First-principles data

Li2ZnBr2Cl2 (Cmm2) by DFT-LDA -> K0 21 GPa
ordered Hg0.8Mg0.2S0.8Te0.2 (Imm2) by HSE06 hybrid DFT -> average volume per atom 26.9 Å3/atom
HfZrSi (P4/nmm), on the lattice of HfTiSi by N12 (remark: without LO-TO splitting) -> highest-frequency Γ mode without LO–TO splitting 412 cm⁻¹
strontium monoxide (SrO) (Pm-3m) by rigid-ion Morse (force field) -> average volume per atom 14.9 Å3/atom; vs experimental value: SrO (Fm-3m): volume 17.01 Å³/atom (diffraction)
ordered Rb0.5K1.5NaSb (P3m1) by LC-ωPBE -> K0 17 GPa
CaScNi2Al4 (Amm2), cell parameters taken from YScNi2Al4 by WC -> theoretical band-gap energy 0.00 eV
HgI2Br (P1) by HSE06+D3 -> theoretical band-gap energy 2.88 eV
Ta2CTe2 (R-3m) by r2SCAN meta-GGA (remark: doubtful: it includes the strain energy of another functional's geometry) -> ΔEf -0.55 eV/atom
Cr2Rh (Fd-3m) by v2-sregTM -> theoretical band-gap energy 0.00 eV
molybdenum diphosphide (MoP2) (C2/m) by PET-OMAD-S (machine-learned potential) -> average volume per atom 14.3 Å3/atom
YZr2N3 (P-3m1) by DFT (PBEsol) -> ΔEf -1.93 eV/atom
InAl4N5 (I-4) by evGW0@r2SCAN -> theoretical minimum direct band gap 4.548 eV; vs experimental value: Al0.8In0.2N (alloy, P63mc): band gap 4.44 eV (film, in the basal plane, 300 K, spectroscopic ellipsometry)
aluminium antimonide (AlSb) (P4_2/mnm), uniaxial [110] strain of -1.5% by DFT-LDA -> theoretical minimum direct band gap 0.772 eV; vs experimental value: unstrained AlSb (F-43m): smallest direct gap 2.3 eV
Cs2SrMg2S4 (C2/m), -0.8% biaxial strain in the (001) plane by HSE06 hybrid DFT -> theoretical minimum direct band gap 3.765 eV, elastic strain energy 0.765 meV per atom, mean biaxial stress (tension positive) -0.518 GPa
chalcopyrite copper gallium ditelluride, uniaxial [100] strain of +1% by PET-OMat-S (machine-learned potential) -> average volume per atom 28.3 Å3/atom
NaSr2LaSe4 (P2/m) by HSE06 hybrid DFT -> average volume per atom 29.5 Å3/atom
Y2ScGaN4 (Pmmm) by MACE-MPA-0+D3(BJ) (machine-learned potential) -> lowest optical-branch frequency at the BZ center (negative for an imaginary mode) -200.2 cm⁻¹
zinc telluride (ZnTe) by HSE06 hybrid DFT -> theoretical minimum direct band gap 2.232 eV; vs experimental value: band gap 2.26 eV
zinc orthosilicate (Zn2SiO4) (P-3m1) by DFT (PBEsol) -> C13 96.00 GPa, C33 331.7 GPa, C44 50.69 GPa, polycrystalline Poisson's ratio ν (Hill average) 0.390, aggregate compressional wave velocity VP 6.048 km s⁻¹, vt (polycrystal) 2.571 km s⁻¹
Nb4InC2Se (P-6m2) by HSE06 hybrid DFT -> theoretical band-gap energy 0.00 eV
SrCo2Al9 (P6/mmm) by r2SCAN meta-GGA -> density of states within about 0.4 eV of the Fermi energy 0.165 states/eV per atom
Pt2CuZn (P4/mmm) by OFR2 -> average volume per atom 13.7 Å3/atom
ordered Cd0.75Zn0.25S0.75Te0.25 (P3m1), ε_biax = -3% in the (0001) plane by r2SCAN+D4 -> elastic strain energy 13.64 meV per atom, mean biaxial stress (tension positive) -2.871 GPa
CdZnSnSe4 (I-4) by DFT (PBEsol) -> K0 34 GPa
NaAuBaTeSe (P2), -2.4% [010] uniaxial strain, lateral dimensions fixed by DFT (PBEsol) -> elastic strain energy 2.234 meV per atom, uniaxial normal stress (compression negative) -0.954 GPa
CaPd2Au4 (I4/mmm) by r2SCAN meta-GGA -> ΔEf -0.46 eV/atom
CdSiN2 (I-42d), at 15 GPa by r2SCAN meta-GGA -> cell parameter a 4.719 Å, c-axis length 7.894 Å, density 6.367 g/cm3, average nearest-neighbour interatomic distance 1.841 Å
AlAg2 (I4/mmm) by HISS -> density of states within about 0.2 eV of the Fermi energy 0.181 states/eV per atom, average Fermi velocity 14.06 10⁵ m/s
CsNbTeO6 (P312) by DFT (PBEsol) -> ΔEf -1.88 eV/atom
CuAu-ordered Ga0.5Al0.5N by r2SCAN meta-GGA -> average volume per atom 10.9 Å3/atom
TaAl (P2_1/m) by HSE06 hybrid DFT -> density of states within about 0.2 eV of the Fermi energy 0.341 states/eV per atom, average Fermi velocity 5.704 10⁵ m/s
B6NP5 (P3m1) by PET-MAD-S 1.6 (machine-learned potential) -> GH 141.1 GPa, polycrystalline Young's modulus (Hill) 336.9 GPa, C11 354.5 GPa, C12 129.0 GPa, C13 52.95 GPa, C33 476.3 GPa